Computed values

B-type Sm2O3; r2SCAN+D3; mean atomic volume 14.8 Å^3/atom [measured: volume 14.97 Å³/atom (diffraction)]
corundum-type Ti2O3 (R-3c); r2SCAN+D4; calculated band gap 0.00 eV [measured: band gap 0.1 eV (α, approximate value)]
scheelite-type CaMoO4; PBE+D3; static εr 11.7 [measured: static permittivity 10.79 (scheelite, tetragonal, ceramic, microwave dielectric measurement)]
rock salt EuO; r2SCAN+D4; lattice constant a 5.034 Å [measured: a = 5.144 Å (298.15 K)]
orthorhombic LaInO3 (Pnma), on the r2SCAN structure; HSE06 hybrid DFT; calculated Eg^dir 4.31 eV
geversite (PtSb2); vdW-DF-cx; lattice constant a 6.482 Å [measured: a = 6.428 Å]
thallium mercury selenide Tl2Hg3Se4 (C2/c), at the r2SCAN+rVV10 geometry; evGW0; calculated Eg^dir 2.09 eV [measured: optical gap 1.57 eV (at an unstated temperature)]
chalcopyrite MnGeAs2; rev-vdW-DF2; lattice constant a 5.788 Å; c-axis lattice parameter 11.062 Å